First-principles data

GAM predicts that ordered Hf₀.₅Zr₀.₅Fe₂ (space group F4̄3m) (-1% [001] uniaxial strain) has a density of electronic states g(E) within roughly 0.2 eV on either side of the Fermi level of 0.552 states/eV per atom, an electron spin polarization in an energy window around EF of 0.13 % and a highest spin moment of any atom of 2.201 μB. DFT (r2SCAN) gives YS (space group F4̄3m) a density of electronic states g(E) within roughly 0.2 eV on either side of the Fermi level of 0.496 states/eV per atom, an average band velocity magnitude at EF of 5.759 10⁵ m/s and an E − E_rocksalt of 437.7 meV atom⁻¹. DFT (LDA) predicts that Pd₂ZrBaSb₂ (space group P3̄m1) (+3% (0001) biaxial strain) has a density of electronic states g(E) within roughly 0.2 eV on either side of the Fermi level of 0.569 states/eV per atom. r²SCAN-L gives CuPt₄CoRu₂ (space group P4/mmm) a density of electronic states g(E) within roughly 0.2 eV on either side of the Fermi level of 0.973 states/eV per atom, an electron spin polarization in an energy window around EF of -18.02 % and a highest spin moment of any atom of 1.983 μB. rSCAN predicts that NiLa₃N₃ (space group P4/mmm) has a density of electronic states g(E) within roughly 0.2 eV on either side of the Fermi level of 0.356 states/eV per atom. DFT (PBEsol) gives CdBaO₂ (space group P4/mmm) a density of electronic states g(E) within roughly 0.2 eV on either side of the Fermi level of 0.197 states/eV per atom, an average band velocity magnitude at EF of 2.818 10⁵ m/s, an arithmetic mean of the Voigt and Reuss shear moduli of 39.68 GPa, a Young's modulus E in the Hill approximation of 104.2 GPa, a C11 of 140.2 GPa and a C12 of 76.36 GPa. OFR2 gives Ti₂WVC₄ (space group R3̄m) a density of electronic states g(E) within roughly 0.2 eV on either side of the Fermi level of 0.386 states/eV per atom. DFT (PBEsol) gives RuNb₂ (space group P3̄m1) a density of electronic states g(E) within roughly 0.2 eV on either side of the Fermi level of 0.480 states/eV per atom, an arithmetic mean of the Voigt and Reuss shear moduli of 96.49 GPa, a Young's modulus E in the Hill approximation of 254.7 GPa, a C11 of 354.9 GPa, a C12 of 164.9 GPa and a C13 of 184.6 GPa. DFT (r2SCAN) gives Al₂B₃As₃Sb₂ (space group Imm2) (+1% [010] uniaxial strain) a density of electronic states g(E) within roughly 0.2 eV on either side of the Fermi level of 0.056 states/eV per atom, an elastic strain energy of 0.965 meV atom⁻¹ and an applied uniaxial stress (σ > 0 for tension) of 1.553 GPa. rev-vdW-DF2 gives Al2B3N3As2 (space group R3m) a density of electronic states g(E) within roughly 0.2 eV on either side of the Fermi level of 0.128 states/eV per atom. WC gives Zn₄N (space group Pm3̄m) a density of electronic states g(E) within roughly 0.2 eV on either side of the Fermi level of 0.335 states/eV per atom. GFN1-xTB (tight binding) predicts that TiSe₃ (space group Cmcm) has a density of electronic states g(E) within roughly 0.2 eV on either side of the Fermi level of 0.226 states/eV per atom. rev-vdW-DF2 gives InZnCe (space group P6₃/mmc) a density of electronic states g(E) within roughly 0.2 eV on either side of the Fermi level of 2.227 states/eV per atom, an electron spin polarization in an energy window around EF of 54.71 % and a highest spin moment of any atom of 0.661 μB. v2-sregTM predicts that Si₇C (space group Pm) (external pressure of 2.5 GPa) has a density of electronic states g(E) within roughly 0.2 eV on either side of the Fermi level of 0.069 states/eV per atom. rMS-RPBEl gives B20-type MnGe a density of electronic states g(E) within roughly 0.2 eV on either side of the Fermi level of 0.341 states/eV per atom, an electron spin polarization in an energy window around EF of -47.44 % and a highest spin moment of any atom of 2.258 μB. In experiments on it, the ordered moment is 1.81 μB (for Mn, in a model of a helix of constant moment, at 1.8 K, by neutron diffraction, on a powder). DFT (r2SCAN) predicts that Tl₂Ni₃SeS (space group R3m) has a density of electronic states g(E) within roughly 0.2 eV on either side of the Fermi level of 0.658 states/eV per atom, an arithmetic mean of the Voigt and Reuss shear moduli of 23.56 GPa, a Young's modulus E in the Hill approximation of 62.80 GPa, a C11 of 97.68 GPa, a C12 of 61.78 GPa and a C13 of 40.38 GPa.